Simulation summary

hexagonal MoTaN2 [P-6]
functional: LAK
remark: doubtful: it includes the strain energy of another functional's geometry
enthalpy of formation: -0.69 eV/atom

BaMgTe4 [P21/c]
functional: GGA-PBE
average distance from the Ba site to its 6 nearest neighbors: 3.526 Å

Sr2ZrTiO6 [Fm-3m], on the lattice of Ba2ZrTiO6
functional: GGA-PBE
remark: without LO-TO splitting
highest phonon wavenumber at q = 0 (without LO–TO splitting): 755 cm^-1

BeZn3Te4 [P3m1], +5.4% shear strain between [1-100] and [0001]
functional: PET-OMat-S (machine-learned potential)
remark: without LO-TO splitting
highest phonon wavenumber at q = 0 (without LO–TO splitting): 448 cm^-1

rhombohedral CrCuS2 [R3m], under biaxial strain of +2% in the (0001) plane
functional: r²SCAN
a-axis lattice constant: 3.582 Å
lattice constant c: 18.12 Å
theoretical density: 4.445 g/cc
average nearest-neighbor distance ⟨dNN⟩: 2.291 Å
minimum first-shell distance around S: 2.190 Å
first-shell S bond distance (max.): 2.524 Å
expt.: unstrained CrCuS2 (R3m): a = 3.481, c = 18.697 Å (300 K, diffraction)

orthorhombic SnCdO2 [Imma]
functional: PBE+D3(BJ)
volume: 17.0 Å^3/atom

monoclinic NiNb3Si4 [Pm]
functional: GGA-PBEsol
computed band gap: 0.00 eV

ZrPtS4 [P2/m]
functional: LDA (VWN)
computed smallest direct gap: 0.711 eV

GeC [P63/mmc]
functional: r2SCAN+D3(BJ)
enthalpy of formation: 1.34 eV/atom

orthorhombic OsB2
functional: rSCAN
remark: doubtful: it includes the strain energy of another functional's geometry
enthalpy of formation: -0.23 eV/atom

trigonal ordered Hg0.5Zn0.5Se [P3m1], at 1 GPa
functional: SevenNet-l3i5 (machine-learned potential)
volume: 26.6 Å^3/atom

L12 Zn3Mn [Pm-3m]
functional: LDA
remark: not the ground state; doubtful
enthalpy of formation: -0.04 eV/atom